First-principles data

Task: estimate the optB86b-vdW result for Er₂Ba₃P₄S₁₆ (space group Pbcn).
Answer: ΔHf -1.25 eV atom⁻¹

Task: estimate the r2SCAN+rVV10 result for dimolybdenum trisulfide (space group P2₁/m).
Answer: ΔHf -0.84 eV atom⁻¹
Measurements on Mo2S3 (P21/m) find a formation enthalpy of -406.87 kJ/mol (298 K).

Q: What does r2SCAN+rVV10 give for CaCu5-type lanthanum pentanickel?
A: The elastic modulus C33 is 292 GPa, the elastic modulus C44 is 69.1 GPa and the elastic modulus C66 is 52.9 GPa.
In the lab, it shows a C33 of 230 GPa (hexagonal) and a C44 of 59.9 GPa (hexagonal).

Q: What does PBE0, Reuss's bound, as under hydrostatic pressure give for Mn₂BiO₅ (space group Pbam)?
A: The bulk modulus is 132 GPa.
In the lab, it shows a bulk modulus of 138 GPa (synchrotron powder XRD in diamond anvil cell).

Q: What does HSEsol give for Ta₄CaO₁₁ (space group P6₃22)?
A: The calculated smallest direct gap is 5.23 eV.
In the lab, it shows a band gap of 4.5 eV (optical transmission).

Q: What does r2SCAN+D3 give for Cu₃BiS₃ (space group P2₁2₁2₁) (remark: the highest polar mode's)?
A: The zone-center TO phonon frequency is 358 cm^-1.

Task: estimate the r2SCAN+rVV10 result for chalcopyrite AIS (space group I4̄2d).
Answer: ΔHf -0.55 eV atom⁻¹

Q: What does DFT-r2SCAN give for AlB2-type magnesium diboride (space group P6/mmm) (remark: without LO-TO splitting)?
A: The maximum zone-center phonon frequency (no LO-TO splitting) is 709 cm^-1.

Q: What does PBE0 give for LuCo3B2 (space group P6/mmm)?
A: The lattice parameter a is 5.032 Å and the c lattice constant is 2.932 Å.
In experiments on it, a = 4.959, c = 3.035 Å (diffraction).

Task: estimate the B3LYP result for cubic SrTiO3 (space group Pm-3m) (remark: of the electrons alone, at long wavelengths).
Answer: optical refractive index 2.27 and birefringence Δn 0.000
When it is measured, the refractive index is 2.49. When SrTiO3 (phase not stated) is measured, the size of the birefringence is 0.001 (single crystal, 99% 18O-substituted, ferroelectric, approximate low-temperature maximum, zero field, rotating analyzer).

Q: What does vdW-DF-cx give for C49 zirconium disilicide?
A: The ΔHf is -0.73 eV atom⁻¹.
As measured, it has a formation enthalpy of -159 kJ/mol (C49, 298 K).

Q: What does revPBE+D3 give for gadolinium orthoaluminate perovskite (space group Pnma)?
A: The static k value is 19.9.
When GdAlO3 (Pnma) is measured, the static permittivity is 14.7 (orthorhombic perovskite, ceramic, 298 K, microwave (X-band), sintered up to 97% dense, post-resonator method).

Q: What does B3LYP give for tetragonal erbium orthophosphate (remark: 4f levels left out)?
A: The calculated smallest direct gap is 8.23 eV.

Task: estimate the DFT-PBE result for Sn₂Co₃S₂ (space group R3̄m).
Answer: lattice parameter a 5.391 Å and c lattice constant 13.165 Å
Measurements on Sn2Co3S2 (R-3m) find a = 5.369 Å (rhombohedral, 300 K).

Task: estimate the PBE0 result for half-Heusler SnIrMn.
Answer: V/N 19.6 Å3/atom
Experiment gives it a volume of 19.69 Å³/atom (diffraction).

Task: estimate the PBE+D3 result for Co2SiO4 (space group Pnma) (remark: D3 may have made this false; in its own antiferromagnetic order).
Answer: net spin moment 0.00 μB/atom

Task: estimate the evGW0 result for lithium gallium oxide (space group Pna2₁) (r2SCAN-optimized structure).
Answer: calculated smallest direct gap 6.54 eV
Measurements on it find a band gap of 5.2 eV.

Q: What does B3LYP give for CsDyCdSe3 (space group Cmcm) (remark: 4f levels left out)?
A: The calculated band-gap energy is 3.27 eV.
When it is measured, the band gap is 2.57 eV (single crystal, (010) face).

Q: What does DFT-PBEsol give for In₂Ag₂GeSe₆ (space group Cc)?
A: The lattice parameter a is 12.660 Å, the length of lattice vector b is 7.508 Å, the c lattice constant is 12.596 Å and the interaxial angle β is 109.98 deg.
Measurements on In2Ag2GeSe6 (Cc) find a = 12.692, b = 7.492, c = 12.644 Å (on the paper's own axes).

Task: estimate the vdW-DF3-opt2 result for zincblende beryllium sulphide (space group F4̄3m).
Answer: lattice parameter a 4.853 Å
Experimentally, it has a = 4.86 Å (sphalerite, powder).

Q: What does revPBE give for barium diazide (space group P2₁/m)?
A: The static k value is 9.7.
When Ba(N3)2 (P21/m) is measured, the static permittivity is 7.7.

Task: estimate the DFT-PBEsol result for dipotassium peroxide (space group Cmce).
Answer: lattice parameter a 6.665 Å, length of lattice vector b 6.915 Å and c lattice constant 6.420 Å
Experimentally, it has a = 6.736, b = 7.001, c = 6.479 Å (diffraction, on the paper's own axes).

Q: What does rVV10 give for ErVO4 (space group I41/amd)?
A: The elastic modulus C33 is 304 GPa, the elastic modulus C44 is 46.1 GPa and the elastic modulus C66 is 19.1 GPa.
In experiments on it, the C33 is 313 GPa (Brillouin scattering), the C44 is 50.1 GPa (Brillouin scattering) and the C66 is 17.7 GPa (Brillouin scattering).

Task: estimate the DFT-PBE result for hexagonal Laves phase Os₂Y.
Answer: ΔHf -0.30 eV atom⁻¹
When it is measured, the formation enthalpy is -74.4 kJ/mol (powder, direct synthesis calorimetry at 1473 K).